DFT results

[PBEsol+DMFT] 1T-TiSe2 in P-3m1, uniaxial strain ∥ [11-20]: +2.4%: calculated band-gap energy = 0.00 eV; vs experiment: unstrained TiSe2 (1T, normal (undistorted) phase, P-3m1): band gap 0.08 eV (single crystal, ARPES)